First-principles data

## Mg4Sc5Ni [P4/mmm, tetragonal], uniaxially strained by -1% along [001]
r2SCAN+rVV10 results
volume: 21.6 A^3/atom

## Cr3Si-type V3Pt
GGA-PBEsol results
volume: 13.4 A^3/atom
measured: volume 13.95 Å³/atom (diffraction)

## InBiSe2 [C2/c, monoclinic]
GGA-PBEsol results
volume: 27.8 A^3/atom

## Sn2Cd2S3Se [Pmm2, orthorhombic]
WC results
volume: 29.4 A^3/atom

## Cd2STe [I-42d, tetragonal]
Stillinger-Weber (force field) results
volume: 29.1 A^3/atom

## CuInSi2O6 [R3, rhombohedral]
GGA-PBEsol results
volume: 9.8 A^3/atom

## TiTa3B4 [Pmm2]
r²SCAN results
volume: 11.1 A^3/atom

## In2B4PSb5 [P3m1, trigonal], (0001) plane strained biaxially by -0.75%
rev-vdW-DF2 results
volume: 21.5 A^3/atom

## Rh8Au [I4/mmm]
SevenNet-l3i5 (machine-learned potential) results
volume: 14.6 A^3/atom

## C12H12P2S2 [P-1], at 3 GPa
HSE06+D3 results
volume: 9.5 A^3/atom

## Pd4In2SnSb [Pm, monoclinic]
HSE06 results
volume: 19.3 A^3/atom

## LaO2 [P42/mnm, tetragonal]
SevenNet-l3i5 (machine-learned potential) results
volume: 16.4 A^3/atom